Simulation summary

- AlYCO (#186): MS-B86bl volume 14 Å³/atom
- NiTi3 (#123): DFT (r2SCAN) volume 15 Å³/atom
- ordered Mg0.5Hg0.5Te0.75Se0.25 (#8): DFT (PBEsol) volume 32 Å³/atom
- Mo6Nb (#166): DFT (PBEsol) volume 16 Å³/atom
- NiCaAsN (#129): hybrid DFT (HSE06) volume 15 Å³/atom
- α-aluminium arsenate: DFT (PBEsol) volume 14 Å³/atom; vs lab value: volume 13.63 Å³/atom (293 K, diffraction)
- Ag3VSe4 (P-43m): PET-OMat-S (machine-learned potential) volume 30 Å³/atom
- AlBAs2 (P-4m2), +0.75% biaxial strain in the (001) plane: DFT (PBEsol) volume 18 Å³/atom